formula	space group	case	experimental value	theory	mean atomic volume [Å3/atom]
hexagonal MgAgSn	P6<sub>3</sub>/mmc	-	-	SOGGA	20.6
rhombohedral ordered Cd<sub>0.2</sub>Zn<sub>0.8</sub>Se<sub>0.2</sub>Te<sub>0.8</sub>	R3m	-2.4% equibiaxial strain in (10-10)	-	r2SCAN+D4	27.5
orthorhombic HfNbC	Pmn2<sub>1</sub>	-	-	DFT (r2SCAN)	15.2
SrCa2NP	P4/mmm	-	-	PET-MAD-S 1.6+D3(BJ) (machine-learned potential)	22.0
SrCaN4	C2	-	-	hybrid DFT (HSE06)	14.2
orthorhombic YMoN<sub>3</sub>	Ama2	+1.5% equibiaxial strain in (010)	-	DFT-PBEsol	14.6
hcp aluminum	P6<sub>3</sub>/mmc	uniaxially strained by -1.6% along [0001]	unstrained Al (Fm-3m): volume = 16.41 Å³/atom (diffraction)	HISS	16.1
trigonal ordered Mg<sub>0.5</sub>Zn<sub>0.5</sub>S<sub>0.25</sub>Se<sub>0.75</sub>	P3m1	uniaxially strained by +2% along [11-20]	-	SevenNet-0 (machine-learned potential)	24.6